| crystal | symmetry | functional | θD [K] | measured |
|---|---|---|---|---|
| chalcopyrite CdGeAs2 | - | r²SCANh | 276 | Debye temperature = 253 K (single crystal) |
| ferroelectric LiTaO3 | R3c | hybrid DFT (HSE06) | 533 | Debye temperature = 527.6 K (trigonal, 298 K, from elastic constants, Hill average of measured adiabatic single-crystal elastic constants) |
| Eu2O2(SO4) | C2/c | HSEsol | 411 | Debye temperature = 360 K (powder, calorimetric, common value for Y, La and Eu compounds, +/-50 K, heat-pulse calorimetry) |
| YbB6 | Pm-3m | r²SCANh | 627 | Debye temperature = 265 K |
| Ti2CS MAX phase | - | HSE06+D3 | 835 | Debye temperature = 765 K (hexagonal 211 MAX phase, ceramic, calorimetric, specific heat) |
| zinc-blende AlSb | - | PBE0 | 302 | Debye temperature = 292 K (referred to 0 K) |
| hcp Tc | - | PBE0 | 478 | Debye temperature = 411 K (A3) |
| hcp Cd | - | B3LYP | 154 | Debye temperature = 209 K (calorimetric, low-temperature limit) |
| SrAuSi3 | I4mm | HSEsol | 343 | Debye temperature = 410 K (BaNiSn3 type, polycrystal, calorimetric, specific heat) |
| GaSb-I | - | PBE0 | 277 | Debye temperature = 266 K (referred to 0 K) |
| LiH | Fm-3m | HSE06+D3 | 1308 | Debye temperature = 1190 K (calorimetric, 7Li isotope, low-temperature value) |
| hcp Sc | P6_3/mmc | r²SCANh | 419 | Debye temperature = 360 K (compiled low-temperature limit) |
| PrNi5 | P6/mmm | HSEsol | 327 | Debye temperature = 230 K (hexagonal) |
| LaAu2Ge2 | I4/mmm | r²SCAN0 | 253 | - |
| α-WC | - | PBE0 | 686 | Debye temperature = 493 K (hexagonal, calorimetric, computed per mole of metal atoms, not per mole of all atoms, low-temperature specific heat) |
| layered perovskite Sr2RuO4 | - | hybrid DFT (HSE06) | 498 | Debye temperature = 414 K (polycrystal, calorimetric) |